Compound; Space group; System; Theory; Remark; Bulk modulus [GPa]; experimental value
fcc cobalt; -; -; r²SCAN; -; 214; bulk modulus 182 GPa (300 K)
Ga2AlTe4; Aem2; -; PET-OMat-S (machine-learned potential); -; 23; -
Y2ScAlN4; Cmmm; -; r²SCAN; -; 178; -
CaCu3O4; Cmmm; -; PBEsol; doubtful; 107; -
ZrNiAuSi2; I-4m2; -; HSE06; -; 170; -
MgFePdPt; Pmma; Pmma order with 75% unlike pairs; PET-OMat-S (machine-learned potential); -; 140; -
Hf2FeAl; P4/mmm; -; PBEsol; -; 135; -
Sc3As2Se; P63/mmc; -; PET-OMat-S (machine-learned potential); -; 80; -
Mg4NiSTe4; I-4; -; PET-OMat-S (machine-learned potential); -; 40; -
Cu9In2Ge; P4/mmm; -; PBEsol; -; 138; -
YHgPb; P63mc; -; PBEsol; -; 60; -
Ga2B4AsSb5; Pmm2; -; PBEsol; -; 86; -
BeMgGe2P4; I-4; -; PET-OMAD-S (machine-learned potential); -; 77; -
NbCrPt6; P4/mmm; -; MACE-MPA-0 (machine-learned potential); -; 242; -
Li2RaPbSe4; I-42m; -; PBEsol; -; 33; -
CaAu4Pt2; I4/mmm; -; PET-OMAD-S (machine-learned potential); -; 152; -
SrNbPO2; P4/mmm; -; MACE-MPA-0 (machine-learned potential); -; 117; -
Cr3As2O8; P-1; -; MACE-MPA-0 (machine-learned potential); not the ground state; 59; -
Zr2As2Te; Immm; -; PET-OMat-S (machine-learned potential); -; 57; -
CuTlS2; P-4m2; -; PBEsol+D3(BJ); -; 75; -
LiAgPb2S3; Cm; on the lattice of NaLiPb2S3; PBEsol; -; 20; -
carbonyl sulfide; R3m; -; vdW-DF3-opt1; -; 9; -
Pb2BeSnTe4; P2/m; -; PBEsol; -; 49; -
HfIr; P4/mmm; -; r²SCAN; -; 224; -
Fe2Pd3Ni3; Pm; -; EAM (force field); -; 151; -
CePdAs2; P4/nmm; -; PET-OMat-S (machine-learned potential); -; 95; -
Au2Cr2O7; C2/m; -; SevenNet-0 (machine-learned potential); doubtful: it relaxed to a cell whose proportions differ from the given one's by over 8%; 27; -
Rh2Al2Si; P-3m1; on the lattice of Co2Al2Si; r²SCAN; -; 341; -
Ga2Al3N5; C2/m; -; SevenNet-l3i5 (machine-learned potential); -; 241; -
ZrTiMo2Si2; Pmn21; on the lattice of HfZrMo2Si2; r²SCAN; -; 161; -
C6At6; P21/c; -; PET-MAD-S 1.6+D3(BJ) (machine-learned potential); -; 16; -
Cd3MgS2Te2; R3m; -; MACE-MPA-0 (machine-learned potential); -; 41; -